M-niobium pentoxide, +2% uniaxial strain along [110] by CHGNet 0.3.0 (machine-learned potential) → volume 15.0 Å³/atom; vs experiment: unstrained Nb2O5 (I4/mmm): volume 14.29 Å³/atom (diffraction)
Ta3W2Mo3 (Pmmm, no. 47), +2% biaxial strain in the (001) plane by r2SCAN meta-GGA → volume 16.9 Å³/atom
Y3Cu4Ge4 (Immm, no. 71) by DFT (PBEsol) → volume 17.0 Å³/atom
MgZn2 (C2/c), +1% biaxial strain in the (001) plane by PET-OMAD-S (machine-learned potential) → volume 16.2 Å³/atom; vs experiment: unstrained MgZn2 (P63/mmc): volume 16.23 Å³/atom (diffraction)
tetragonal cesium tin bromide, -1.5% biaxial strain in the (001) plane by PET-OMat-S (machine-learned potential) → volume 39.8 Å³/atom
lead zirconate (P2_1/m, no. 11), +1.2% uniaxial strain along [010] by DFT (PBEsol) → volume 13.8 Å³/atom; vs experiment: unstrained PbZrO3 (Pbam): volume 14.25 Å³/atom (300 K, diffraction)
BaPbHf2O6 (Pmm2, no. 25) by DFT (PBEsol) → volume 14.2 Å³/atom
BaZnSb2 (P4/nmm, no. 129), +2.4% biaxial strain in the (001) plane by HSE06 hybrid DFT → volume 31.2 Å³/atom
Pt2Au3 (R-3m, no. 166), at 8 GPa by EAM (force field) → volume 16.5 Å³/atom
β-gallium(II) sulfide (P6_3/mmc, no. 194) by HSE06+D3 → volume 22.0 Å³/atom; vs experiment: volume 21.57 Å³/atom (diffraction)
KOsOBr4 (C2/m, no. 12), -2.4% uniaxial strain along [001] by r2SCAN+D3(BJ) → volume 24.9 Å³/atom
SiO2 (Ama2), at 8 GPa by r2SCAN meta-GGA → volume 12.3 Å³/atom; vs experiment: SiO2 (P3121) at ambient pressure: volume 12.58 Å³/atom (diffraction)